When Na₂CsNbO₄ [I4̄2m, no. 121] is calculated with r²SCAN, the ρ_calc is 3.891 g/cc, the average nearest-neighbor distance ⟨dNN⟩ is 2.127 Å, the a is 6.008 Å, the cell parameter along the c axis is 7.941 Å and the mean bond length between the Cs site and its 8 nearest neighbours is 3.101 Å.
We ran r²SCAN on WMoPt2Al4 [Pmmm] and found that its ρ_calc is 10.85 g/cc, its average nearest-neighbor distance ⟨dNN⟩ is 2.642 Å, its a is 3.717 Å, its lattice constant b is 3.747 Å, its cell parameter along the c axis is 8.549 Å and its mean bond length between the W site and its 12 nearest neighbours is 2.750 Å.
We ran r²SCAN on Y2Co4AlGa3 [Amm2] and found that its ρ_calc is 6.778 g/cc, its average nearest-neighbor distance ⟨dNN⟩ is 2.470 Å, its a is 5.719 Å, its lattice constant b is 5.720 Å, its cell parameter along the c axis is 9.730 Å and its mean bond length between the Co site and its 4 nearest neighbours is 2.321 Å.
We ran GGA-PBEsol on CaMg₇O₈ [P3m1, no. 156] and found that its ρ_calc is 2.824 g/cc, its average nearest-neighbor distance ⟨dNN⟩ is 1.989 Å and its mean bond length between the Mg site and its 4 nearest neighbours is 1.993 Å.
We ran r²SCAN on LuLiSTe [R3̄m, no. 166] and found that its ρ_calc is 5.894 g/cc, its average nearest-neighbor distance ⟨dNN⟩ is 2.698 Å, its a is 4.434 Å, its cell parameter along the c axis is 33.92 Å and its mean bond length between the Lu site and its 4 nearest neighbours is 2.678 Å.
When BaPd2P4 [I4/mmm] is calculated with r²SCAN, the ρ_calc is 5.636 g/cc, the average nearest-neighbor distance ⟨dNN⟩ is 2.418 Å, the a is 6.845 Å, the cell parameter along the c axis is 5.963 Å and the mean bond length between the Pd site and its 4 nearest neighbours is 2.392 Å. In experiments on it, a = 6.831, c = 5.936 Å (single crystal, single-crystal X-ray diffraction).
We ran r²SCAN on Mg₂CdO₃ [P4₂/mmc, no. 131] and found that its ρ_calc is 3.538 g/cc, its average nearest-neighbor distance ⟨dNN⟩ is 2.012 Å, its a is 5.751 Å, its cell parameter along the c axis is 5.933 Å and its mean bond length between the Cd site and its 4 nearest neighbours is 2.164 Å.
When NaSe [P1̄, no. 2] is calculated with HSE, the ρ_calc is 2.999 g/cc, the average nearest-neighbor distance ⟨dNN⟩ is 2.665 Å, the a is 4.866 Å, the lattice constant b is 5.076 Å, the cell parameter along the c axis is 5.701 Å and the average first-shell bond length around the Se site is 2.419 Å. Experimentally, NaSe (Li2O2 type, P63/mmc) has a density of 3.35 g/cm³.
When BaSnV₂O₈ [P3̄m1, no. 164] is calculated with HSE, the ρ_calc is 4.109 g/cc, the average nearest-neighbor distance ⟨dNN⟩ is 1.806 Å, the a is 5.572 Å, the cell parameter along the c axis is 7.302 Å and the mean bond length between the Sn site and its 6 nearest neighbours is 2.031 Å.
We ran r²SCAN on Zn₃Si [P6₃/mmc, no. 194] and found that its ρ_calc is 6.219 g/cc, its average nearest-neighbor distance ⟨dNN⟩ is 2.657 Å, its a is 5.322 Å, its cell parameter along the c axis is 4.882 Å and its mean bond length between the Zn site and its 12 nearest neighbours is 2.773 Å.
When Ag4Ti2SeSTe4 [Cm] is calculated with r²SCAN, the ρ_calc is 5.559 g/cc, the average nearest-neighbor distance ⟨dNN⟩ is 2.528 Å, the a is 7.292 Å, the lattice constant b is 13.03 Å, the cell parameter along the c axis is 7.220 Å and the angle between the a and c axes of the conventional cell is 90.02 degrees.
When CsRb₂MgI₅ [Immm, no. 71] is calculated with r²SCAN, the ρ_calc is 3.780 g/cc, the average nearest-neighbor distance ⟨dNN⟩ is 3.217 Å, the a is 5.727 Å, the lattice constant b is 8.558 Å, the cell parameter along the c axis is 17.26 Å and the average first-shell bond length around the I site is 2.937 Å.
When TiVO₄ [Pnc2, no. 30] is calculated with r²SCAN, the ρ_calc is 4.544 g/cc, the average nearest-neighbor distance ⟨dNN⟩ is 1.866 Å, the a is 4.833 Å, the lattice constant b is 4.499 Å, the cell parameter along the c axis is 5.474 Å and the average nearest-neighbor distance around Ti (CN = 7) is 2.123 Å.
When Li2InBS4 [I-4] is calculated with HSE, the ρ_calc is 2.970 g/cc, the average nearest-neighbor distance ⟨dNN⟩ is 2.131 Å, the a is 5.513 Å, the cell parameter along the c axis is 9.851 Å and the mean bond length between the In site and its 4 nearest neighbours is 2.468 Å.
When Cs₂ZnSn [Cmcm, no. 63] is calculated with HSE, the ρ_calc is 4.145 g/cc, the average nearest-neighbor distance ⟨dNN⟩ is 3.266 Å, the a is 12.13 Å, the lattice constant b is 8.408 Å, the cell parameter along the c axis is 7.069 Å and the average nearest-neighbor distance around Sn (CN = 2) is 2.609 Å.
We ran r²SCAN on ZnS [R3m, no. 160] and found that its ρ_calc is 4.133 g/cc, its average nearest-neighbor distance ⟨dNN⟩ is 2.334 Å, its a is 3.808 Å, its cell parameter along the c axis is 37.40 Å and its mean bond length between the S site and its 4 nearest neighbours is 2.334 Å. When it is measured, a = 3.82, c = 37.44 Å (12R, hexagonal axes). When ZnS (β, hexagonal 6mm, P63mc) is measured, the density is 4.1 g/cm³ (single crystal).
We ran r²SCAN on CoGa [P2₁3, no. 198] and found that its ρ_calc is 8.719 g/cc, its average nearest-neighbor distance ⟨dNN⟩ is 2.369 Å, its a is 4.611 Å and its mean bond length between the Co site and its 13 nearest neighbours is 2.638 Å.
We ran r²SCAN on Mo2CuNi [Pmm2] and found that its ρ_calc is 9.856 g/cc, its average nearest-neighbor distance ⟨dNN⟩ is 2.587 Å, its a is 2.610 Å, its lattice constant b is 4.308 Å, its cell parameter along the c axis is 4.708 Å and its mean bond length between the Cu site and its 12 nearest neighbours is 2.650 Å.
We ran GGA-PBEsol on ordered ScSe₀.₅S₀.₅ [R3m, no. 160] and found that its ρ_calc is 4.483 g/cc, its average nearest-neighbor distance ⟨dNN⟩ is 2.646 Å, its a is 3.621 Å, its cell parameter along the c axis is 19.66 Å and its mean bond length between the Sc site and its 6 nearest neighbours is 2.656 Å.
When Mg₃GaN₃ [P4/mmm, no. 123] is calculated with r²SCAN, the ρ_calc is 3.683 g/cc, the average nearest-neighbor distance ⟨dNN⟩ is 1.951 Å, the a is 3.111 Å, the cell parameter along the c axis is 8.601 Å and the mean bond length between the Ga site and its 2 nearest neighbours is 1.777 Å.
When CsAlBiH [P3m1, no. 156] is calculated with r²SCAN, the ρ_calc is 5.043 g/cc, the average nearest-neighbor distance ⟨dNN⟩ is 2.243 Å, the a is 4.576 Å, the cell parameter along the c axis is 6.715 Å and the average first-shell bond length around the Al site is 1.645 Å.
When SnZnS₂ [C2, no. 5] is calculated with GGA-PBEsol, the ρ_calc is 4.663 g/cc, the average nearest-neighbor distance ⟨dNN⟩ is 2.422 Å, the a is 6.028 Å, the lattice constant b is 4.828 Å, the cell parameter along the c axis is 6.287 Å and the angle between the a and c axes of the conventional cell is 104.9 degrees.
We ran r²SCAN on HgRh2O4 [Fd-3m] and found that its ρ_calc is 8.964 g/cc, its average nearest-neighbor distance ⟨dNN⟩ is 2.077 Å, its a is 8.867 Å and its mean bond length between the Hg site and its 4 nearest neighbours is 2.237 Å.
We ran r2SCAN+D3(BJ) on HfW2S6 [P-31m] and found that its ρ_calc is 7.155 g/cc, its average nearest-neighbor distance ⟨dNN⟩ is 2.438 Å, its a is 5.789 Å, its cell parameter along the c axis is 5.906 Å and its mean bond length between the W site and its 6 nearest neighbours is 2.432 Å.
When Zn2CdSe2Te [Cmc21] is calculated with r²SCAN, the ρ_calc is 5.535 g/cc, the average nearest-neighbor distance ⟨dNN⟩ is 2.525 Å, the a is 12.75 Å, the lattice constant b is 7.261 Å, the cell parameter along the c axis is 6.855 Å and the mean bond length between the Zn site and its 4 nearest neighbours is 2.510 Å.
We ran r²SCAN on WCu₃Al₄ [Cmmm, no. 65] and found that its ρ_calc is 7.415 g/cc, its average nearest-neighbor distance ⟨dNN⟩ is 2.581 Å, its a is 6.059 Å, its lattice constant b is 12.53 Å, its cell parameter along the c axis is 2.845 Å and its mean bond length between the W site and its 8 nearest neighbours is 2.687 Å.
We ran GGA-PBEsol on GaVO₄ [P2/c, no. 13] and found that its ρ_calc is 5.314 g/cc, its average nearest-neighbor distance ⟨dNN⟩ is 1.809 Å, its a is 4.439 Å, its lattice constant b is 5.466 Å, its cell parameter along the c axis is 4.757 Å and its angle between the a and c axes of the conventional cell is 90.47 degrees.
When YRu₂Ga₃ [P6/mmm, no. 191] is calculated with r²SCAN, the ρ_calc is 8.164 g/cc, the average nearest-neighbor distance ⟨dNN⟩ is 2.651 Å, the a is 5.365 Å, the cell parameter along the c axis is 4.082 Å and the mean bond length between the Y site and its 18 nearest neighbours is 3.279 Å.
We ran r²SCAN on Ta2WRu3 [Amm2] and found that its ρ_calc is 15.17 g/cc, its average nearest-neighbor distance ⟨dNN⟩ is 2.659 Å, its a is 3.967 Å, its lattice constant b is 3.929 Å, its cell parameter along the c axis is 11.92 Å and its mean bond length between the Ru site and its 8 nearest neighbours is 2.712 Å.
When CdO [P6₃/m, no. 176] is calculated with r²SCAN, the ρ_calc is 5.350 g/cc, the average nearest-neighbor distance ⟨dNN⟩ is 2.134 Å, the a is 8.620 Å, the cell parameter along the c axis is 3.716 Å and the mean bond length between the Cd site and its 4 nearest neighbours is 2.210 Å. In the lab, CdO (cubic, Fm-3m) shows a density of 8150 kg/m³ (298 K).
We ran r²SCAN on Y2Sc2Si2N [I4/mmm] and found that its ρ_calc is 4.059 g/cc, its average nearest-neighbor distance ⟨dNN⟩ is 2.477 Å, its a is 4.283 Å, its cell parameter along the c axis is 15.07 Å and its mean bond length between the Si site and its 9 nearest neighbours is 3.003 Å.
We ran r²SCAN on ScHgZnAl [F4̄3m, no. 216] and found that its ρ_calc is 7.740 g/cc, its average nearest-neighbor distance ⟨dNN⟩ is 2.866 Å, its a is 6.619 Å and its mean bond length between the Hg site and its 8 nearest neighbours is 2.866 Å.